hexagonal C2MoSi (P6_3mc), biaxial ε_∥ = +2%, (10-10) plane by PET-OMat-S (machine-learned potential) -> cell volume per atom 11.9 Å³ per atom
rhombohedral AlGaLu2O6 (R3) by r²SCAN -> elastic stiffness c13 85.73 GPa, elastic stiffness c33 187.0 GPa, elastic stiffness c44 87.24 GPa
Mo (Im-3m) by optB88-vdW -> elastic stiffness c44 95.51 GPa [observed: C44 = 109 GPa (bcc, single crystal)]
hexagonal ordered Sn1.5Ge0.5C (P6_3mc) by LDA (remark: doubtful: it includes the strain energy of another functional's geometry) -> ΔE_f 0.76 eV/atom
LiZn (R-3m) by LDA -> density of states N(E) averaged over approximately E_F ± 0.2 eV 0.308 states/eV per atom, ⟨v_F⟩ 10.12 10⁵ m/s, ΔE relative to Fd-3m 117.2 meV atom⁻¹
cubic Li8OS3 (Pm-3m), biaxial ε_∥ = +2.25%, (001) plane by PBEsol -> average electron effective mass 0.46 m_0
orthorhombic GeIn2S2Te2 (Imm2), at the lattice parameters of GeSb2S2Te2 by r²SCAN -> density of states N(E) averaged over approximately E_F ± 0.2 eV 0.265 states/eV per atom
orthorhombic ordered Hf0.5Ti0.5N (Pmmn) by MACE-MPA-0 (machine-learned potential) -> ΔE_f -1.74 eV/atom
rhombohedral ordered EuSe0.5Te0.5 (R-3m) by PBEsol -> calculated energy gap 0.00 eV
cubic Cl8HgLi6 (Fm-3m) by PBE (remark: doubtful) -> orientationally averaged effective hole mass (harmonic average) 1.405 m_0
rutile tin dioxide (P4_2/mnm), biaxial ε_∥ = -2%, (001) plane by rigid-ion Morse (force field) (remark: without LO-TO splitting) -> highest-frequency Γ mode without LO–TO splitting 905 cm-1 [observed: unstrained SnO2 (rutile (cassiterite), P42/mnm): highest zone-centre phonon = 773 cm⁻¹ (Raman)]
wurtzite CdS (P63mc) by PBE -> cell volume per atom 25.9 Å³ per atom [observed: volume = 25.12 Å³/atom (diffraction)]
monoclinic AlGa2N6Sc3 (Cm), under 12 GPa by PET-OMat-S (machine-learned potential) -> cell volume per atom 11.7 Å³ per atom
orthorhombic TiSiO4 (titanium orthosilicate) (Cmmm) by SevenNet-l3i5+D3(BJ) (machine-learned potential) -> isotropic shear modulus μ (Hill approximation) 136.2 GPa, Young's modulus (Voigt–Reuss–Hill average) 342.2 GPa, VRH Poisson's ratio 0.256, isotropic aggregate V_P 9.912 km/s, transverse sound velocity v_t of the polycrystalline aggregate 5.675 km/s, θ_D from the mean sound velocity 897.1 K
rhombohedral MgSe2Sr (R-3m), biaxial ε_∥ = +1.5%, (0001) plane by GW (G0W0@PBE) -> calculated lowest direct bandgap 3.389 eV
orthorhombic O3PbRb2 (Cmc2_1), ε_biax = -3% in the (001) plane, all other strains zero by PBE -> calculated energy gap 1.39 eV